DFT results

PBE+D3(BJ) gives LiBaBi (#189) a wavenumber of the lowest-lying optical phonon at the Brillouin zone centre (negative if imaginary) of 46.99 cm^-1.

SCAN predicts that RuNiSi4 (R-3m) (at 8 GPa) has a near-Fermi-level density of states (DOS, window half-width ≈ 0.2 eV) of 0.294 states/eV per atom.

r²SCAN+D4 predicts that β-GaN has an average volume per atom of 11.3 Å³/atom. As measured, GaN (P63mc) has a volume of 11.52 Å³/atom (diffraction).

DFT (PBEsol) predicts that SrHfNi2Sb2 (#160) (under uniaxial strain of -2% in the [1-100] direction) has a near-Fermi-level density of states (DOS, window half-width ≈ 0.2 eV) of 0.257 states/eV per atom, a strain energy per atom of 3.475 meV per atom and a uniaxial stress σ (positive in tension) of -2.451 GPa.

GW (G0W0@PBE) predicts that 2H-WSe2 (#194) has a computed min. direct gap of 2.009 eV. Experimentally, it has a smallest direct gap of 1.62 eV (300 K, piezoreflectance).

DFT (r2SCAN) gives MgCu2-type SrAl2 (Fd-3m) an average volume per atom of 23.5 Å³/atom.

DFT (PBE) predicts that Hf2CoRu2Si4 (#44) has a near-Fermi-level density of states (DOS, window half-width ≈ 0.2 eV) of 0.436 states/eV per atom.

PET-OMat-S (machine-learned potential) gives Zr2TaMoC4 (#12) ((100) in-plane biaxial strain of +3%) an average volume per atom of 12.3 Å³/atom.

DFT (PBEsol) predicts that Ti4Si3Ge (#10) (at 15 gigapascals) has a distance from silicon to the furthest atom in its first coordination sphere of 2.763 Å and a volumetric strain of -9.192 %.

DFT (PBE) gives MgSnN2 (#156) (remark: doubtful) an elastic stiffness c44 of 48.85 GPa, a Poisson's ratio νH in the Hill approximation of 0.286, a polycrystalline longitudinal sound velocity of 6.212 km s⁻¹, a transverse wave speed cT in a polycrystalline solid of 3.401 km s⁻¹ and a Debye temperature (elastic) of 463.6 K.

r²SCAN+rVV10 predicts that CoGe (#216) has a near-Fermi-level density of states (DOS, window half-width ≈ 0.2 eV) of 0.566 states/eV per atom and a Fermi-surface average of vF of 5.368 10⁵ m/s.

rSCAN predicts that YScGaN3 (#44) has a reciprocal of the direction-averaged inverse hole effective mass of 0.498 m0.

HSE03 gives an isolated sheet of ZrPtS2Se2 an EA of 4.82 eV.

DFT (PBEsol) predicts that C2/c FeSiO3 clinopyroxene (antiferromagnetic order between adjacent (001) planes) has a largest local magnetic moment (spin contribution) of 3.531 μB and an E − EFM (reference started ferromagnetic) of 108.0 meV per Fe atom.

DFT-LDA gives Fe4Co3Ni (#65) a near-Fermi-level density of states (DOS, window half-width ≈ 0.2 eV) of 0.927 states/eV per atom, a spin polarization around the Fermi energy of -59.30 % and a largest local magnetic moment (spin contribution) of 2.621 μB.

PET-MAD-S 1.6 (machine-learned potential) gives Sn4SSe2Te (#25) ((001) in-plane biaxial strain of +2%) a strain energy per atom of 5.292 meV per atom and a mean in-plane stress (negative in compression) of 1.431 GPa.